Computed values

Q: What does PBEsol+DMFT give for Ti2TaBi (space group P4/mmm)?
A: The largest lasting moment of a d shell in the paramagnet is 0.147 μB, the largest instantaneous moment of a d shell is 1.650 μB and the mass enhancement of the quasiparticles is 1.154.

Q: What does GGA-PBEsol give for Cd2GeSiAsP3 (space group P1)?
A: The volume is 22.2 Å³/atom.

Q: What does r2SCAN+D3(BJ) give for SeOCl2 (space group P21/m) (remark: without LO-TO splitting)?
A: The highest zone-center phonon frequency is 980 cm-1.

Q: What does vdW-DF3-opt1 give for MgY2Ag (space group P4/mmm)?
A: The elastic Debye temperature is 267.1 K.

Q: What does r²SCAN give for scheelite calcium tungsten oxide (shear strain of +2.25% between the [001] and [110] directions)?
A: The energy relative to the unstrained cell is 0.697 meV/atom and the shear stress is 0.763 GPa.

Task: estimate the HSE result for HfZrPt2Se4Te4 (space group C2/m).
Answer: theoretical band gap 0.00 eV

Task: estimate the HSE result for zinc-blende Si0.5Ge0.5 (at a pressure of 4.5 GPa).
Answer: theoretical smallest direct gap 3.167 eV

Task: estimate the r²SCAN result for YIrInGa4 (space group P4/mmm).
Answer: resistivity from phonons at 300 K (in the basal plane) 15.33 μΩ cm, resistivity from phonons at 300 K (along c) 23.30 μΩ cm, electron-phonon coupling constant λ 0.342 and electrons' mean free path at 300 K 11.04 nm

Task: estimate the LDA result for CaCuSn (space group P4/nmm).
Answer: formation energy -0.49 eV/atom

Task: estimate the GGA-PBEsol result for Li6Cl2I3Br (space group P1).
Answer: longitudinal speed of sound in a polycrystal 3.021 km/s, transverse speed of sound in a polycrystal 1.426 km/s and elastic Debye temperature 160.8 K

Q: What does r²SCAN give for MgFeNi2C (space group P4/mmm) (-1.5% uniaxial strain parallel to [100])?
A: The net magnetic moment is 0.39 μB/atom.

Task: estimate the r²SCAN result for RbAlBr3Cl3 (space group P1) (remark: doubtful).
Answer: mean electron effective mass 1.14 m_e

Q: What does PET-OMAD-S (machine-learned potential) give for Li2CdSnS4 (space group I-42m)?
A: The bulk modulus is 40 GPa.

Task: estimate the r2SCAN+rVV10 result for W2Mo2Te7Se (space group Pm).
Answer: highest zone-centre vibration of the computed cell 306.2 cm⁻¹ and energy of mixing from WMoSe4 and WMoTe4 in the P-6m2 structure 13.60 meV/atom

Q: What does LDA give for CrIr3 (space group Pm-3m) (under biaxial strain of -1.5% in the (110) plane)?
A: The volume is 13.0 Å³/atom.

Task: estimate the r²SCAN result for MgZn3Zr4Rh4 (space group I4mm) (-2.4% uniaxial strain parallel to [001]).
Answer: lattice constant a 4.653 Å, lattice constant c 18.34 Å, density 8.342 g/cm³, mean distance to the nearest neighbour 2.711 Å, shortest distance from Zr to its first shell of neighbours 2.737 Å and longest distance from Zr to its first shell of neighbours 3.519 Å

Q: What does r²SCAN give for Zr3Ru6Sn2Ge (space group Immm)?
A: The volume is 16.2 Å³/atom.

Task: estimate the r²SCAN result for TiRhGa (space group P63/mmc).
Answer: resistivity from phonons at 300 K (in the basal plane) 28.95 μΩ cm, resistivity from phonons at 300 K (along c) 20.83 μΩ cm, electron-phonon coupling constant λ 0.513 and electrons' mean free path at 300 K 4.524 nm

Task: estimate the HSE result for AgIn3As2S2 (space group P-4m2) (at 4.5 GPa).
Answer: volume 24.9 Å³/atom

Q: What does LDA give for Sc6Sn2N (space group Fm-3m)?
A: The formation energy is -1.01 eV/atom.

Q: What does HSE03 give for Si5CGe4 (space group I-4m2)?
A: The density of states within about 0.2 eV of the Fermi level is 0.019 states/eV per atom.

Q: What does SCAN+rVV10 give for NbMo2Pt (space group P42/mmc)?
A: The density of states within about 0.2 eV of the Fermi level is 1.069 states/eV per atom.

Experimentally, NiGe (Pnma) has a volume of 13.40 Å³/atom (diffraction).
Task: estimate the GGA-PBEsol result for orthorhombic nickel germanide.
Answer: volume 13.1 Å³/atom

Q: What does GGA-PBEsol give for Mg3ZnSe4 (space group P-43m) (at 10 GPa)?
A: The lowest optical phonon at the zone centre (negative if imaginary) is 27.10 cm⁻¹, the mean electronic relative permittivity is 5.297, the long-wavelength refractive index (mean over directions) is 2.301 and the birefringence (extraordinary less ordinary index) is 0.000.